crystal, space group, case, method, result, expt.
A15 GeMo3, Pm-3n, -, DFT-PBEsol, lattice constant a 4.908 Å; density 10.12 g/cm³; mean distance to the nearest neighbour 2.527 Å, "a = 4.933 Å (A15), density 9.7 g/cm³ (cubic)"
cubic C, Fd-3m, at 20 GPa, DFT-PBEsol, lattice constant a 3.505 Å; density 3.705 g/cm³; mean distance to the nearest neighbour 1.518 Å; shortest distance from C to its first shell of neighbours 1.518 Å; longest distance from C to its first shell of neighbours 1.518 Å; change in volume -4.043 %, "C (cubic, Fd-3m) at ambient pressure: density 3.51 g/cm³; C (diamond, Fd-3m) at ambient pressure: a = 3.567 Å (300 K)"
tetragonal CdMgS2, P-4m2, -, DFT-PBEsol, lattice constant a 4.073 Å; lattice constant c 5.693 Å; density 3.531 g/cm³; mean distance to the nearest neighbour 2.466 Å; shortest distance from S to its first shell of neighbours 2.447 Å; longest distance from S to its first shell of neighbours 2.524 Å, -
hcp Zn, P63/mmc, -, DFT-PBEsol, lattice constant a 2.592 Å; density 7.619 g/cm³; mean distance to the nearest neighbour 2.592 Å; shortest distance from Zn to its first shell of neighbours 2.592 Å, "a = 2.66 Å (hex), density 7130 kg/m³, or 7.13 g/cm³ (293 K)"
wurtzite BeO, P6_3mc, -, DFT-PBEsol, lattice constant a 2.689 Å; lattice constant c 4.366 Å; density 3.039 g/cm³; mean distance to the nearest neighbour 1.642 Å, "a = 2.698, c = 4.376 Å (wurtzite), density 3.02 g/cm³ (wurtzite, ceramic, 298 K)"
wurtzite GaN, P6_3mc, -, DFT-PBEsol, lattice constant a 3.181 Å; lattice constant c 5.184 Å; density 6.120 g/cm³; mean distance to the nearest neighbour 1.945 Å, "a = 3.189, c = 5.186 Å (wurtzite, single crystal, 5e+19 carriers per cm³, 298 K, platelets grown at high pressure, high free-electron concentration, X-ray diffraction), density 6.1 g/cm³ (wurtzite, 300 K)"
CaMg2N2, P-3m1, -2.4% biaxial strain in the (0001) plane, DFT-PBEsol, lattice constant a 3.441 Å; lattice constant c 6.140 Å; density 3.077 g/cm³; mean distance to the nearest neighbour 2.168 Å; shortest distance from Ca to its first shell of neighbours 2.558 Å; longest distance from Ca to its first shell of neighbours 2.558 Å, "unstrained CaMg2N2 (P-3m1): a = 3.54, c = 6.091 Å"
orthorhombic CSi2Sn, Fmm2, uniaxially strained by +1% along [001], DFT-r2SCAN, lattice constant a 3.670 Å; lattice constant b 8.925 Å; lattice constant c 9.160 Å; density 4.137 g/cm³; mean distance to the nearest neighbour 1.997 Å; shortest distance from C to its first shell of neighbours 1.920 Å, -
cubic As3Ga4P, P-43m, -, DFT-PBEsol, lattice constant a 5.606 Å; density 5.040 g/cm³; mean distance to the nearest neighbour 2.405 Å, -
B2 LaMg, Pm-3m, -, DFT-PBEsol, lattice constant a 3.909 Å; density 4.538 g/cm³; mean distance to the nearest neighbour 3.385 Å, a = 3.98 Å (B2)
cooperite (PtS), -, -1.5% biaxial strain parallel to (001), DFT-r2SCAN, lattice constant a 3.444 Å; lattice constant c 6.186 Å; density 10.28 g/cm³; mean distance to the nearest neighbour 2.314 Å; shortest distance from S to its first shell of neighbours 2.314 Å; longest distance from S to its first shell of neighbours 2.314 Å, "unstrained PtS (P42/mmc): density 10.04 g/cm³ (298 K); unstrained PtS (cooperite, P42/mmc): a = 3.47, c = 6.12 Å"
Ti2CGe MAX phase, P63/mmc, -, DFT-PBEsol, lattice constant a 3.053 Å; lattice constant c 12.88 Å; density 5.759 g/cm³; mean distance to the nearest neighbour 2.258 Å; shortest distance from C to its first shell of neighbours 2.104 Å; longest distance from C to its first shell of neighbours 2.104 Å, "a = 3.07, c = 12.93 Å (MAX phase), density 5.68 g/cm³ (theoretical density from lattice parameters)"
tetragonal CdTi, P4/nmm, +1% biaxial strain parallel to (001), DFT-PBEsol, lattice constant a 2.892 Å; lattice constant c 8.778 Å; density 7.249 g/cm³; mean distance to the nearest neighbour 2.853 Å; shortest distance from Cd to its first shell of neighbours 2.892 Å; longest distance from Cd to its first shell of neighbours 3.099 Å, "unstrained CdTi (P4/nmm): a = 2.904, c = 8.954 Å (X-ray powder photographs)"
fluorite CdF2, Fm-3m, at 2.5 GPa, DFT-PBEsol, lattice constant a 5.358 Å; density 6.496 g/cm³; mean distance to the nearest neighbour 2.320 Å; shortest distance from Cd to its first shell of neighbours 2.320 Å; longest distance from Cd to its first shell of neighbours 2.320 Å; change in volume -2.126 %, "CdF2 (Fm-3m) at ambient pressure: density 6.33 g/cm³ (298 K); CdF2 (fluorite, Fm-3m) at ambient pressure: a = 5.4 Å (298 K)"
rock-salt CaSe, Fm-3m, -, DFT-PBEsol, lattice constant a 5.876 Å; density 3.897 g/cm³; mean distance to the nearest neighbour 2.938 Å; mean distance from Se to its 6 nearest neighbours 2.938 Å, "a = 5.91 Å (rocksalt), density 3.82 g/cm³"
fluorite-type AuGa2, -, -, DFT-PBEsol, lattice constant a 6.083 Å; density 9.929 g/cm³; mean distance to the nearest neighbour 2.634 Å, a = 6.06 Å (C1 (fluorite or antifluorite type))